{"formula": "AlBaHPb", "sg": "P3m1", "xc": "r²SCAN+rVV10", "field gradient Vzz (Ba) [×10²¹ V/m²]": 3.74, "field gradient's asymmetry (Ba)": 0.00, "quadrupole coupling size (Ba) [MHz]": 21.3, "highest NQR line (Ba) [MHz]": 10.7, "field gradient Vzz (Al) [×10²¹ V/m²]": 0.154, "field gradient's asymmetry (Al)": 0.00}
{"formula": "PdZn5Zr6", "sg": "Immm", "xc": "r²SCAN", "elastic constant (C44) [GPa]": 57.4, "elastic constant (C55) [GPa]": 20.6, "elastic constant (C66) [GPa]": 57.2}
{"formula": "AuCa2In3", "sg": "Pmm2", "xc": "r²SCAN", "remark": "metallic, and in good metals electrons carry most of the heat", "bulk over shear modulus": 1.56, "longitudinal sound speed [km/s]": 3.66, "transverse sound speed [km/s]": 2.15, "mean sound speed [km/s]": 2.38, "Debye temperature [K]": 241, "minimum lattice thermal conductivity [W/(m K)]": 0.51}
{"formula": "HfSe3", "sg": "Cmcm", "xc": "r²SCAN+rVV10", "theoretical band gap [eV]": 0.36, "lab value": "HfSe3 (P21/m): band gap 1.02 eV"}
{"formula": "BaGeS4Si", "sg": "P21/m", "xc": "r²SCAN+rVV10", "energy of formation [eV per atom]": -1.19}
{"formula": "AsSBr", "sg": "P21/c", "xc": "r²SCAN+rVV10", "hole mass (at 19° from [101]) [m_e]": 1.3, "hole mass (at 6° from [10−1]) [m_e]": 3.6, "hole mass (along b) [m_e]": 4.6}
{"formula": "FeNb2Si3", "sg": "P63/mmc", "xc": "r²SCAN", "permittivity at 633 nm (ε1)": 12, "permittivity at 633 nm (ε2)": 29}
{"formula": "Mo3Nb6Ti", "sg": "P21/m", "xc": "r²SCAN", "field gradient Vzz (Ti) [×10²¹ V/m²]": 0.51, "field gradient's asymmetry (Ti)": 0.47, "quadrupole coupling size (Ti) [MHz]": 3.05, "highest NQR line (Ti) [MHz]": 0.639}
{"formula": "CaS4ScY2", "sg": "P2/m", "xc": "r²SCAN", "unscreened plasma energy of free electrons [eV]": 4.96, "least unscreened plasma energy over polarisations [eV]": 4.68, "lowest plasmon [eV]": 2.57, "width of clear window above plasmon [eV]": 1.15, "plasmonic quality −ε1/ε2 at 633 nm": 2.4, "sunlight absorbed by an opaque piece [%]": 33}
{"formula": "Ag3Ba2Zn2", "sg": "Cmcm", "xc": "r²SCAN", "states at the Fermi level [per eV per atom]": 0.55}
{"formula": "AlAm3CoS7", "sg": "P63", "xc": "r²SCAN", "states at the Fermi level [per eV per atom]": 0.62}
{"formula": "CoIr3", "sg": "P-6m2", "xc": "r²SCAN", "shear modulus [GPa]": 156, "Young's modulus [GPa]": 404, "Poisson ratio": 0.29, "density [g/cm³]": 19.5, "hydrostatic bulk modulus [GPa]": 327, "universal anisotropy index": 0.37}
{"formula": "ClO4PbRe", "sg": "Pmn21", "xc": "r²SCAN", "gap slope with pressure [meV/GPa]": -48.4, "theoretical gap slope with log volume [eV]": 1.11, "theoretical least direct gap slope with log volume [eV]": 3.16, "hydrostatic bulk modulus [GPa]": 22.9}
{"formula": "ScSi2Y", "sg": "Amm2", "xc": "r²SCAN", "shear modulus [GPa]": 70.4, "Young's modulus [GPa]": 171, "Poisson ratio": 0.21, "density [g/cm³]": 3.95, "hydrostatic bulk modulus [GPa]": 98.5, "universal anisotropy index": 0.44}
{"formula": "Ba2LiN", "sg": "P42/nmc", "xc": "r²SCAN+rVV10", "energy of formation [eV per atom]": -0.45}
{"formula": "Ba2AgAl3", "sg": "Cm", "xc": "r²SCAN", "mean Bader charge (Ba) [e]": 1.15, "mean Bader charge (Ag) [e]": -1.34, "mean Bader charge (Al) [e]": -0.32}